Calculated properties

compound & space group & system & method & remark & result & experiment \\
\hline
3R-InCuO2 & - & - & phonons at Γ and the response to a field (r²SCAN) & - & static permittivity entered in the AMSET transport calculation 8.2; ħω_po 60 meV & - \\
CuLa2SbSe4S & Pnma & - & r²SCAN+rVV10 & - & average volume per atom 24 Å3/atom & - \\
K11InP4O16 & P1 & - & r²SCAN+rVV10 & - & shear modulus of elasticity 19 GPa; modulus of elasticity 48 GPa & - \\
CdNa2Br4 & Pbam & - & DD-r²SCANH with spin-orbit coupling & - & excess of the smallest direct bandgap over the fundamental bandgap at the DD-r2SCANH level 0.00 eV & - \\
AlSi4C4N & Pmc21 & - & r²SCAN+rVV10 & - & shear modulus of elasticity 184 GPa; modulus of elasticity 433 GPa & - \\
Ru2BaO6 & P-31m & - & HSE06 & - & theoretical Eg 2.2 eV & - \\
Al19ScN18 & P3m1 & - & r²SCAN & - & density 3.22 g cm⁻³; signed distance to the hull of all other phases (positive above) 61 meV atom⁻¹; crystal binding energy relative to isolated atoms 5.69 eV/atom; DOS at EF 0.04 per eV per atom & - \\
Sm6CrO12 & R-3 & - & r²SCAN & - & average volume per atom 14 Å3/atom & - \\
PdFeP & P-62m & transition: Néel & r²SCAN & - & magnetic disordering energy 90 meV per spin; local magnetic moment size in the magnetically disordered state relative to the ordered state 96 %; P(spin-disordered) − P(spin-ordered) -0.5 GPa & - \\
Ag2BiZn2AlTe2O12 & I41/acd & - & r²SCAN & - & bulk modulus B 125 GPa & - \\
InTl3Te4 & I-42m & temperature: 600, bands: hse06, carriers: electrons, doping: 19 & perturbation theory (r²SCAN) & - & ε_inf specified in the AMSET settings 13.6 & - \\
In3Se4 & R-3m & spin-orbit: if heavy & r²SCAN & - & electrical resistivity of a square nanowire 8 nm wide at 300 K (r2SCAN, with any SOC correction) 93.3 uOhm cm & - \\
Os8Al4Ge3Si6 & Cc & (010) surface & PBEsol & - & electron work function 4.7 eV & - \\
Ta3CeSe6 & P6322 & temperature: 300 & Boltzmann equation in r²SCAN & without scattering by spins & directionally averaged lattice thermal conductivity κL at 300 K from the r2SCAN phonon BTE 5.56 W/(m K); lattice thermal conductivity along the least conductive direction at 300 K (r2SCAN) 2.68 W/(m K); ratio of the largest to the smallest principal lattice thermal conductivity at 300 K calculated with r2SCAN 2.6 & - \\
C54 TiSi2 & Fddd & spin-orbit: if heavy & r²SCAN & - & r2SCAN electron-phonon resistivity at 300 K in the lowest-resistivity direction, including any SOC correction 10.33 uOhm cm; resistivity along the most resistive direction divided by that along the least resistive (r²SCAN, any spin-orbit correction included) 1.13; electrical resistivity due to phonon scattering at 77 K in the Ziman approximation, using r2SCAN with any correction for spin-orbit interaction 0.73 uOhm cm; temperature coefficient of the phonon-limited resistivity at 300 K (r2SCAN, with any spin-orbit correction) 0.424 % per K; electron Drude lifetime τD at T = 300 K from r2SCAN, with spin–orbit correction if any 15.5 fs; r2SCAN plasma energy including any spin-orbit correction 5.32 eV & - \\
Ta2Lu3NaRb4O12 & P21212 & - & r²SCANh & - & theoretical Eg 5.0 eV & - \\
LiCs2As7 & R3m & (10-17) facet & r²SCAN+rVV10 & perhaps lowered by a distortion & γ_surf 0.2 J m⁻² & - \\
InSbSeS2 & Pnma & - & HSE06 & - & theoretical Eg 2.0 eV & - \\
YSbSe & P4/nmm & spin-orbit: if heavy & Ziman's formula (on r²SCAN's electron-phonon coupling, with PBEsol's spin-orbit correction) & - & temperature coefficient of the phonon-limited resistivity at 300 K (r2SCAN, with any spin-orbit correction) 0.353 % per K & - \\
Ga3Mg8BaK3F24 & Pm-3m & - & r²SCAN & - & density 3.66 g cm⁻³; signed distance to the hull of all other phases (positive above) 93 meV atom⁻¹; crystal binding energy relative to isolated atoms 4.61 eV/atom & - \\
Hf3ZrNb2Al2 & Pm & - & r²SCAN & - & net magnetic moment μ 0.0 μ_B/atom & - \\
Bi3LaSr3 & R3c & temperature: 600, bands: hse06, carriers: electrons, doping: 19 & strained cells' stresses (r²SCAN+rVV10) & - & longitudinal elastic stiffness given to AMSET 67 GPa & - \\
Sn3Ti4ZrO16 & Pc & (010) facet & r²SCAN & - & γ_surf 1.1 J m⁻² & - \\
SnAl2Zn2As4Se & I-4m2 & - & r²SCAN & - & shear modulus of elasticity 35 GPa; modulus of elasticity 89 GPa & - \\
Ag2NOF7 & P1 & element: O, hole: whole & r²SCAN, with a whole hole & - & O K-edge energy at the first inflection point (full core hole) 534.7 eV; energy of the first absorption maximum at the oxygen K edge in the full-core-hole (FCH) approximation 535.1 eV; absorption cross-section at the first O K-edge peak with a full core hole 5.824 Mb; position of the oxygen K-edge absorption maximum in the full core-hole (FCH) approximation 535.1 eV & - \\
AlSi2ON3 & P21/m & temperature: 300, grain: 20 & r²SCAN & - & c-axis phonon thermal conductivity κph at T = 300 K (Boltzmann transport equation, r²SCAN meta-GGA) 80.81 W/(m K) & - \\
Ni3Sb & I4/mmm & - & r²SCAN & - & average volume per atom 13 Å3/atom & Ni3Sb (Pmmn): volume 13.02 Å³/atom (diffraction) \\
BiNaTeSe & R-3m & - & r²SCAN+rVV10 & - & heat of formation -0.7 eV/atom & - \\
ZrHf2N4 & Cmcm & (001) facet & r²SCAN & - & γ_surf 1.6 J m⁻² & - \\
In2IrRhMg2 & P42/nnm & - & LDA & - & net magnetic moment μ 0.0 μ_B/atom & - \\
TaTiB2 & Pmc21 & - & r²SCAN & - & net magnetic moment μ 0.0 μ_B/atom & - \\
WV7O16 & Fmmm & - & r²SCAN & - & average volume per atom 10 Å3/atom & - \\